Computed values

formula	symmetry	system	observed	theory	remark	result
hexagonal zinc telluride	P6<sub>3</sub>mc	-	ZnTe (P63mc): band gap 2.3 eV (nanostructure, micro-photoluminescence of single nanowires at room temperature)	HSE06	-	theoretical least direct gap 2.35 eV
tetragonal Al<sub>2</sub>SnTe	I-42d	-	-	r2SCAN+rVV10	-	formation energy -0.14 eV per atom
rhombohedral sodium metathioborate(10-11) surface	R-3c	-	-	r2SCAN	-	surface energy 0.18 J/m²
orthorhombic ScNiP(101) surface	Pnma	spin polarization neglected	-	r2SCAN	-	work function 3.12 eV
orthorhombic Tb<sub>3</sub>GaTe<sub>2</sub>	Immm	-	-	r2SCAN+rVV10	-	bulk modulus 64 GPa
orthorhombic Sr<sub>2</sub>Si<sub>5</sub>N<sub>8</sub>	Pmn2<sub>1</sub>	-	-	a search for surface states (r2SCAN)	-	theoretical gap at the face 2.69 eV
tetragonal Ag<sub>16</sub>Mg<sub>7</sub>SnGe<sub>8</sub>O<sub>32</sub>	I-4	-	-	r2SCAN	-	density 5.78 g/cm³; energy above competing phases 88 meV/atom; cohesive energy 4.26 eV/atom
Ag3CdIn	P21/m	(010) surface	-	RPBE	on (010), with the saddle 0.04 eV below the gas	barrier to splitting gaseous O2 in RPBE 0.00 eV